DFT results

evGW0@r²SCAN gives Al$_{4}$GaP$_{4}$As in Imm2, #44 a calculated energy band gap of 2.35 eV.
r²SCAN+SOC predicts that ZrTiZn in P4/mmm, #123 has a DOS within ~0.2 eV of E$_{F}$ of 0.949 states/eV per atom.
HSE06 gives Ti$_{2}$Cu$_{2}$InGa in P$\bar{6}$m2, #187 (with the lattice vectors of Ti$_{2}$Pd$_{2}$InGa) a calculated energy band gap of 0.00 eV.
LDA gives Sn$_{2}$PtSe$_{6}$ in P$\bar{3}$1m, #162 (under biaxial strain of -0.75% in the (0001) plane) (remark: without LO-TO splitting) an ω$_{max}$(Γ) of 237 cm-1.
HSE06 gives CdHgSTe in Pm, #6 a volume of 30.4 Å³/atom.
PET-OMat-S (machine-learned potential) predicts that MgCdAg$_{2}$Sc$_{2}$Te$_{6}$ in P1, #1 has a Hill-averaged shear modulus G$_{H}$ of 6.06 GPa, a modulus of elasticity (Hill average) of 17.20 GPa, a frequency of the highest optical mode at Γ in the computed cell of 241.5 cm-1, a ΔE$_{mix}$ vs. Cm MgAgScTe$_{3}$ and Cm CdAgScTe$_{3}$ of 0.157 meV/atom, a Poisson's ratio (Hill) of 0.419 and a v$_{L}$ (polycrystal) of 3.020 km s⁻¹.
r2SCAN predicts that Sr2PtPd3 in R-3m (+1.6% biaxial strain in the (10-10) plane) has a c-axis lattice parameter of 13.77 Å, a volumetric mass density of 9.331 g/cm3, an avg. NN distance r$_{NN}$ of 2.911 Å, a smallest first-neighbour distance of strontium of 3.198 Å, a longest Sr–neighbour distance in the first coordination sphere of 3.451 Å and a lattice strain Δd/d$_{0}$ of the (10$\bar{1}$0) planes of -1.459 %.
vdW-DF3-opt2 predicts that TiNbVW in F-43m (-1.5% biaxial strain in the (001) plane) has a volume of 15.5 Å³/atom.
rSCAN predicts that CuInSe$_{2}$ in P$\bar{4}$m2, #115 (under biaxial strain of -3% in the (001) plane) has a volume of 24.0 Å³/atom. Measurements on unstrained CuInSe2 (I-42d) find a volume of 24.30 Å³/atom (293 K, diffraction).
SCAN gives K$_{2}$Na$_{2}$SeTe in P4mm, #99 a volume of 31.4 Å³/atom.
BEEF-vdW gives wurtzite BAs (under biaxial strain of +1% in the (10$\bar{1}$0) plane) a strain energy of 2.897 meV/atom and an average of the two in-plane principal stresses (tension taken as positive) of 3.296 GPa.
r²SCAN+SOC gives Zr$_{2}$CN$_{4}$ in P$\bar{3}$m1, #164 a volume of 12.6 Å³/atom.
r2SCAN gives AgTeF6 in Fm-3m (+1.6% biaxial strain in the (111) plane) a minimum optical phonon frequency ω$_{min}$ at the Γ point (imaginary modes negative) of 30.64 cm-1.
evGW0@PBEsol predicts that LiZn$_{2}$GaO$_{4}$ in I$\bar{4}$2m, #121 has a calculated smallest direct gap of 3.984 eV.
HSE06+D3 predicts that rock-salt MgSe in Fm-3m has a calculated energy band gap of 2.68 eV. In the lab, MgSe (zinc blende, F-43m) shows a band gap of 4.05 eV (300 K).
r2SCAN gives LaLuAg$_{2}$Cu$_{2}$Zn$_{6}$ in Imm2, #44 (under biaxial strain of -1.6% in the (010) plane) a volume of 16.9 Å³/atom.
PBEsol gives K$_{2}$TeI$_{6}$ in Fm$\bar{3}$m, #225 a calculated energy band gap of 1.03 eV. In the lab, K2TeI6 (P21/c) shows an optical gap of 1.38 eV (optical).
PBEsol gives Gd$_{3}$CoSn in Pm$\bar{3}$m, #221 a formation energy from the elements of -0.38 eV atom⁻¹.
LDA gives InAsO$_{4}$ in C222$_{1}$, #20 (remark: doubtful) a hole effective mass m$_{h}$* harmonically averaged over directions of 4.889 m₀.
PBEsol gives Tl$_{3}$VO$_{4}$ in Imm2, #44 a calculated energy band gap of 2.32 eV.
HSE06 gives Sc2AsTe in P63/mmc (-3% biaxial strain in the (0001) plane) a volume of 21.8 Å³/atom.
PBEsol gives ZnSiN$_{2}$ in I$\bar{4}$2d, #122 (+2% equibiaxial strain in (110), other strain components zero) a strain energy of 12.54 meV/atom and an average of the two in-plane principal stresses (tension taken as positive) of 9.430 GPa.
SevenNet-0 (machine-learned potential) predicts that Zr$_{2}$InN in R$\bar{3}$m, #166 has a volume of 17.8 Å³/atom.
r2SCAN predicts that Cs$_{3}$PO$_{2}$S$_{2}$ in Imm2, #44 (remark: without LO-TO splitting) has an ω$_{max}$(Γ) of 1074 cm-1.